Computed values

In the lab, unstrained GaTe (C2/m) shows a highest zone-centre phonon of 284 cm⁻¹ (Raman scattering). Calculations on NaCl-type GaTe (+2.25% biaxial strain in the (001) plane, other dimensions held) with HSE06 hybrid DFT (remark: without LO-TO splitting) yield a highest zone-center phonon of 87 cm-1. With rVV10, we obtain for MnCsAs (P4/nmm) (remark: not the ground state) a calculated band gap of 0.00 eV. With r2SCAN meta-GGA, we obtain for ordered In₀.₄Ga₀.₂Al₀.₄N (R3m) a lowest optical phonon at the zone centre (negative if imaginary) of 62.85 cm⁻¹. With DFT (PBEsol), we obtain for HgZn₂PbS₄ (I-42m) an electron effective mass of 0.80 m_e.